Computed values

Cu2HgSeSiTe3 (Cm), -3.6% uniaxial deformation along [100]
functional: PBEsol
mean atomic volume: 25.6 A^3/atom

InN3Sc2 (I4/mmm), ε_biax = +1.5% in the (001) plane
functional: PBEsol
mean atomic volume: 11.9 A^3/atom

gamma-silicon nitride (Fd-3m), +2.4% uniaxial deformation along [001]
functional: r²SCAN
calculated electronic band gap: 3.80 eV
expt.: unstrained Si3N4 (Fd-3m): band gap 4.85 eV (powder, soft X-ray emission and absorption)

AuCuNa2Se2 (C2/m)
functional: HSE06
calculated min. direct gap: 1.718 eV

Ca3GeO (Imma), ε_biax = +1.5% in the (001) plane
functional: PBEsol
remark: doubtful: the gap is so narrow that the bands may be crossed or inverted
calculated electronic band gap: 0.02 eV
expt.: Ca3GeO (Imma): optical gap 0.8 eV (from a Tauc plot for a direct gap, at room temperature, by diffuse reflectance, on a pressed powder)

MoIr3 (P63/mmc), +2.4% biaxial strain in the (11-20) plane
functional: PET-MAD-S 1.6 (machine-learned potential)
lowest optical-branch frequency at the BZ center (negative for an imaginary mode): 83.53 1/cm

strontium pyrotantalate (Sr2Ta2O7) (Cmcm), pressure: 5 GPa
functional: PBEsol
calculated electronic band gap: 2.93 eV
expt.: Sr2Ta2O7 (Cmcm) at ambient pressure: band gap 4.6 eV

Bi2OS2 (P4/nmm), ε_biax = +3% in the (001) plane
functional: r²SCAN+D3(BJ)
remark: without LO-TO splitting
top zone-centre optical mode: 463 1/cm

PbSeTe4Zn4 (I4/mmm)
functional: HISS
mean atomic volume: 24.6 A^3/atom

bismuth oxyselenide (Bi2O2Se) (I4/mmm), shear strain of +4.5% between the [001] and [110] directions
functional: AM05
lowest optical-branch frequency at the BZ center (negative for an imaginary mode): 48.61 1/cm

tetragonal barium peroxide
functional: evGW0@r²SCAN
calculated min. direct gap: 4.255 eV

AlOV2 (P6_3/mmc)
functional: PBEsol
B0: 203 GPa

Al2GaIn3Sb6 (P3m1)
functional: PBEsol
remark: without LO-TO splitting
top zone-centre optical mode: 311 1/cm

CNV2W4 (P-3m1), using the Ti4V2CN cell parameters
functional: PBEsol
calculated electronic band gap: 0.00 eV

Ge3Sn6C (R3m), at 1.5 GPa
functional: HSEsol
calculated electronic band gap: 0.00 eV

P4Ru6Y (P-6m2)
functional: PBEsol
elastic modulus C33: 372.2 GPa
elastic modulus C44: 114.5 GPa
ν (Hill average): 0.301
polycrystalline P-wave velocity: 6.790 km s⁻¹
isotropic aggregate VS: 3.624 km s⁻¹
θD from elastic constants: 503.6 K

Al2HgTe4 (P-42m)
functional: PET-MAD-S 1.6 (machine-learned potential)
orientation-averaged phonon thermal conductivity at 300 K: 2.486 W m-1 K-1
κL (⊥ c, 300 K): 2.840 W m-1 K-1
c-axis lattice thermal conductivity at 300 K: 1.777 W m-1 K-1
average lattice thermal conductivity of the isotopically pure crystal at 300 K: 2.519 W m-1 K-1

CoLu2MgO6 (R-3)
functional: PBEsol+SOC
magnetization M: 0.10 μB/atom

CdMg3SSeTe2 (Cm), pressure: 3 GPa
functional: LDA
mean atomic volume: 27.0 A^3/atom

Au3Fe (Pmmn), using the TaAu3 cell parameters
functional: PET-OMat-S (machine-learned potential)
lowest optical-branch frequency at the BZ center (negative for an imaginary mode): 42.51 1/cm

As5BGa3In (Cm)
functional: r²SCAN
mean Ga–neighbor distance (4 nearest neighbors): 2.448 Å
mean B–neighbor distance (4 nearest neighbors): 2.182 Å

ordered Mg0.75Zn0.25O (P3m1)
functional: PBEsol on HSE06 bands with spin–orbit coupling
isotropic average of the electron mobility at T = 300 K: 187.9 cm² V⁻¹ s⁻¹
300 K electron mobility parallel to the basal plane: 208.6 cm² V⁻¹ s⁻¹
μe along c at 300 K: 146.5 cm² V⁻¹ s⁻¹
electron mobility along the stress direction at 300 K: 146.5 cm² V⁻¹ s⁻¹
average μe perpendicular to the stress direction at T = 300 K: 208.6 cm² V⁻¹ s⁻¹

CaGa3Ru2 (P6/mmm)
functional: r²SCAN
orientationally averaged unscreened plasma frequency: 3.832 eV
intraband plasma energy for polarisation parallel to the basal plane: 2.740 eV
ωp ∥ c: 5.388 eV
mean ρ0 × λ over crystal directions: 17.37 10⁻¹⁶ Ω m²
in-plane ρλ product: 27.08 10⁻¹⁶ Ω m²
ρ × λ parallel to the c axis: 10.12 10⁻¹⁶ Ω m²

Ag2Cl6RbY (R-3), using the KAg2YCl6 cell parameters
functional: r²SCANh+SOC
calculated min. direct gap: 4.607 eV